Computed values

rhombohedral CaHfO<sub>2</sub>F<sub>2</sub> (#160)
functional: DFT-LDA
mean atomic volume: 11.6 Å³ per atom

orthorhombic InAlAsSb (#25)
functional: DFT (PBE)
mean atomic volume: 29.6 Å³ per atom

orthorhombic LaScO<sub>3</sub>
functional: DFT (PBEsol)
mean atomic volume: 13.1 Å³ per atom
experimental value: volume = 13.31 Å³/atom (diffraction)

cubic Zn<sub>4</sub>Te<sub>3</sub>Se (#215)
functional: Stillinger-Weber (force field)
mean atomic volume: 26.9 Å³ per atom

tetragonal Zn<sub>5</sub>S<sub>4</sub>Te (#119)
functional: SevenNet-l3i5 (machine-learned potential)
mean atomic volume: 22.0 Å³ per atom

orthorhombic Cs<sub>2</sub>SiAsP (#46)
functional: MACE-MPA-0 (machine-learned potential)
mean atomic volume: 34.4 Å³ per atom

ferroelectric LiNbO<sub>3</sub> (#161)
functional: DFT (PBEsol)
mean atomic volume: 10.5 Å³ per atom
experimental value: volume = 10.55 Å³/atom (diffraction)

orthorhombic Si<sub>3</sub>GeSn<sub>2</sub> (#44)
functional: DFT (PBEsol)
mean atomic volume: 24.9 Å³ per atom

trigonal Zr<sub>2</sub>AlRu<sub>3</sub> (#164)
functional: r2SCAN meta-GGA
mean atomic volume: 16.0 Å³ per atom

YScAl3N5 (Cm)
functional: SevenNet-0 (machine-learned potential)
mean atomic volume: 10.8 Å³ per atom

orthorhombic Fe<sub>3</sub>CoPdNi (#38)
functional: DFT (PBEsol)
mean atomic volume: 11.6 Å³ per atom

monoclinic WO<sub>2</sub> (#14)
functional: DFT (PBE)
mean atomic volume: 10.2 Å³ per atom
experimental value: volume = 11.09 Å³/atom (diffraction)

MoGeSi (I4mm)
functional: PET-MAD-S 1.6 (machine-learned potential)
mean atomic volume: 14.1 Å³ per atom

PdTaNbS6 (Cm)
functional: rev-vdW-DF2
mean atomic volume: 19.2 Å³ per atom

orthorhombic CsLi<sub>2</sub>I<sub>3</sub> (#71)
functional: DFT (PBE)
mean atomic volume: 38.1 Å³ per atom

orthorhombic In<sub>2</sub>Ga<sub>2</sub>AsSb<sub>3</sub> (#38)
functional: MACE-MPA-0 (machine-learned potential)
mean atomic volume: 31.4 Å³ per atom

Mg2SSe (R3m)
functional: DFT (PBE)
mean atomic volume: 24.9 Å³ per atom

trigonal Si<sub>4</sub>C<sub>3</sub>Sn (#156)
functional: GFN1-xTB (tight binding)
mean atomic volume: 13.9 Å³ per atom

orthorhombic Sr<sub>4</sub>HfZrTi<sub>2</sub>O<sub>12</sub> (#25)
functional: MACE-MPA-0 (machine-learned potential)
mean atomic volume: 13.6 Å³ per atom

orthorhombic Sc<sub>3</sub>CoC<sub>4</sub> (#71)
functional: PET-OMat-S (machine-learned potential)
mean atomic volume: 11.1 Å³ per atom
experimental value: volume = 11.11 Å³/atom (293 K, diffraction)

NiIn2 (I4/mcm)
functional: DFT (PBE)
mean atomic volume: 19.1 Å³ per atom

orthorhombic ZnAl<sub>2</sub>P<sub>2</sub>I<sub>2</sub> (#42)
functional: PET-MAD-S 1.6+D3(BJ) (machine-learned potential)
mean atomic volume: 26.9 Å³ per atom

orthorhombic TaPt<sub>3</sub> (#59)
functional: EAM (force field)
mean atomic volume: 16.1 Å³ per atom
experimental value: volume = 15.39 Å³/atom (diffraction)

hexagonal MgBC (#187)
functional: PET-OMAD-S (machine-learned potential)
mean atomic volume: 8.5 Å³ per atom

otavite (CdCO3) (R-3c)
functional: PBEsol+D3(BJ)
mean atomic volume: 11.3 Å³ per atom
experimental value: volume = 11.39 Å³/atom (diffraction)

YInSi2O7 (C2)
functional: MACE-MPA-0 (machine-learned potential)
mean atomic volume: 12.9 Å³ per atom

6H-ZnS (#186)
functional: r2SCAN meta-GGA
mean atomic volume: 19.6 Å³ per atom
experimental value: ZnS (4-layer polytype, P63mc): volume = 19.81 Å³/atom (diffraction)

rutile MnF<sub>2</sub> (#136)
functional: DFT (PBEsol)
remark: not the ground state
mean atomic volume: 13.0 Å³ per atom
experimental value: volume = 13.10 Å³/atom (diffraction)

monoclinic Zr<sub>3</sub>SnSi<sub>4</sub>S<sub>2</sub>O<sub>14</sub> (#6)
functional: DFT (PBE)
mean atomic volume: 12.9 Å³ per atom

orthorhombic CoPt<sub>2</sub>Si<sub>6</sub> (#71)
functional: SevenNet-l3i5 (machine-learned potential)
mean atomic volume: 14.8 Å³ per atom

tetragonal In<sub>6</sub>AlGaSe<sub>8</sub> (#111)
functional: DFT (PBEsol)
mean atomic volume: 25.6 Å³ per atom

tetragonal Pb<sub>2</sub>TeS (#123)
functional: SevenNet-l3i5 (machine-learned potential)
mean atomic volume: 31.5 Å³ per atom